1. YCuGa$_{2}$Al$_{4}$ (space group P4/mmm): HISS theoretical bandgap energy 0.00 eV
2. TaMoN (space group P4/nmm): r²SCAN+SOC atomic volume 12.3 Å3/atom; vs lab value: volume 12.34 Å³/atom (diffraction)
3. Hf$_{2}$VS$_{3}$Se$_{3}$ (space group R3): r²SCAN+rVV10 net spin moment 0.12 Bohr magnetons per atom
4. InGa$_{5}$Sb$_{6}$ (space group R3), +1% isotropic strain within the (0001) plane: PET-OMAD-S (machine-learned potential) strain-induced change in total energy 1.912 meV atom⁻¹, direction-averaged in-plane stress σ$_{ip}$ (positive for tension) 1.020 GPa
5. TiMoS$_{2}$Te$_{2}$ (space group P3m1): TM DOS within ~0.2 eV of E$_{F}$ 0.344 states/eV per atom
6. TiTaGaC (space group P$\bar{3}$m1), -1.5% isotropic strain within the (0001) plane: r²SCAN+SOC atomic volume 13.6 Å3/atom
7. B$_{4}$N$_{2}$AsP (space group Pm): GFN1-xTB (tight binding) lowest optical-branch frequency at the BZ center (negative for an imaginary mode) 172.0 1/cm
8. VRuCoPt (space group Pmmm): DFT-PBEsol (remark: doubtful: the cell and its end members may not have kept one structure) ΔE$_{mix}$ vs. P4/mmm VRuPt$_{2}$ and P4/mmm VRuCo$_{2}$ -31.80 meV atom⁻¹
9. RhAl$_{2}$In (space group I$\bar{4}$m2): vdW-DF2 atomic volume 17.8 Å3/atom
10. TaGe2 (space group Fddd): PET-OMAD-S (machine-learned potential) atomic volume 15.8 Å3/atom; vs lab value: TaGe2 (P6222): volume 15.79 Å³/atom (diffraction)
11. Sr4N2BrI (space group R-3m): r²SCAN+SOC theoretical minimum vertical band gap 2.263 eV
12. CsCl-type CaO: DFT-PBEsol atomic volume 12.0 Å3/atom; vs lab value: CaO (Fm-3m): volume 13.95 Å³/atom (298 K, diffraction)
13. Co$_{2}$Ag$_{3}$ (space group R$\bar{3}$m): DFT-PBEsol elastic constant C$_{13}$ 88.30 GPa, elastic constant C$_{33}$ 231.6 GPa, elastic constant C$_{44}$ 41.71 GPa, highest spin magnetic moment among all atomic sites 1.798 μ_B, Poisson's ratio ν$_{H}$ in the Hill approximation 0.342, longitudinal wave speed c$_{L}$ in a polycrystal 4.630 km s⁻¹
14. ordered In$_{0.5}$Al$_{0.5}$As$_{0.25}$Sb$_{0.75}$ (space group P3m1): LAK theoretical minimum vertical band gap 0.189 eV
15. Li$_{4}$TiSnN$_{4}$ (space group C2/m): DFT-r2SCAN Ti–neighbour distance averaged over the 6 closest atoms 2.151 Å, Sn–neighbour distance averaged over the 6 closest atoms 2.212 Å
16. GeS$_{2}$ (space group P3$_{1}$21), (0001) plane strained biaxially by +1.5%, remaining dimensions unchanged: DFT-PBEsol lowest optical-branch frequency at the BZ center (negative for an imaginary mode) 41.78 1/cm